{"compound": "Si11C", "space_group": "P-4m2", "system": "neutral Si vacancy (site 4 of 6), 48-atom cell", "method": "r²SCAN", "density of states within about 0.4 eV of the Fermi level [states/eV per atom]": 0.115}
{"compound": "Na3LiS4", "space_group": "C222", "method": "PBEsol", "static dielectric constant": 5.6}
{"compound": "Zr2ZnAl", "space_group": "Amm2", "method": "MACE-MPA-0 (machine-learned potential)", "lowest optical phonon at the zone centre (negative if imaginary) [cm⁻¹]": 107.5}
{"compound": "orthorhombic Ga1 In5 Sb6", "space_group": "Pmm2", "system": "substitutional phosphorus on the antimony site (PSb) (site 3 of 4), substitution level 1/12", "method": "r2SCANh+SOC", "computed widest gap near the Fermi level [eV]": 0.297, "computed gap between filled and empty levels [eV]": 0.297}
{"compound": "cubic C4 Hf3 V1", "space_group": "Pm-3m", "system": "substitutional tungsten on the hafnium site (W(Hf)), substitution level 1/12", "method": "PBEsol", "density of states within about 0.4 eV of the Fermi level [states/eV per atom]": 0.350}
{"compound": "orthorhombic BiMnO3 (bismuth manganite)", "space_group": "Pnma", "system": "(100) face, slab thickness = 8.4 Å", "method": "HISS", "computed band gap [eV]": 2.06, "expt.": "bulk BiMnO3 (monoclinic distorted perovskite, C2/c): band gap = 0.9 eV (powder, soft X-ray emission and absorption)"}
{"compound": "triclinic Ba1 N3 W1", "space_group": "P1", "system": "neutral nitrogen vacancy (VN) (site 4 of 6), relative to the pure elements, supercell of 30 atoms", "method": "PBEsol", "formation energy [eV]": 2.43}
{"compound": "HfZr5N5", "space_group": "P-1", "system": "Sn substituting for Zr (site 3 of 3), 1 in 15", "method": "HSE06", "substitution energy [eV]": 5.68}
{"compound": "trigonal Cu1 Ni1 Sn2", "space_group": "P-3m1", "system": "substitutional aluminum on the tin site (AlSn), substitution level 1/18", "method": "LDA", "remark": "doubtful: it includes the strain energy of another functional's geometry", "substitution energy [eV]": -0.12}
{"compound": "BaCuN", "space_group": "P42/mmc", "method": "r²SCAN", "lattice constant a [Å]": 3.776, "lattice constant c [Å]": 8.203}
{"compound": "NbTe2 (niobium ditelluride)", "system": "substitutional indium on the niobium site (InNb) in a sheet, substitution level 1/12", "method": "vdW-DF3-opt2", "remark": "doubtful: it includes the strain energy of another functional's geometry", "substitution energy [eV]": 1.98}
{"compound": "cubic Mg2 O4 V1", "space_group": "Fd-3m", "system": "substitutional niobium on the magnesium site (Nb(Mg)), substitution level 1/8", "method": "r²SCAN", "density of states within about 0.4 eV of the Fermi level [states/eV per atom]": 0.228, "spin polarisation near the Fermi level [%]": 98.66, "net spin moment of the cell [μB]": 7, "largest spin moment on one atom [μB]": 1.490}
{"compound": "monoclinic Al5 Ta1 Ti4 (110)", "space_group": "P2/m", "system": "slab thickness = 7.7 Å", "method": "EAM (force field)", "surface energy [J/m²]": 1.25}
{"compound": "tetragonal C1 Ti1 V1", "space_group": "I-4m2", "method": "HSE06", "remark": "doubtful: it includes the strain energy of another functional's geometry", "formation energy [eV per atom]": -0.62}
{"compound": "monoclinic Al4 Ga2 N3 P3", "space_group": "Cm", "system": "neutral aluminum vacancy (VAl) (site 2 of 4), 48-atom simulation cell", "method": "HSE06", "computed widest gap near the Fermi level [eV]": 0.865, "computed gap between filled and empty levels [eV]": 0.000}
{"compound": "rhombohedral C4 Hf1 V3 (11-20)", "space_group": "R-3m", "system": "slab thickness = 4.5 Å", "method": "BLYP", "remark": "doubtful: it includes the strain energy of another functional's geometry", "surface energy [J/m²]": 2.63}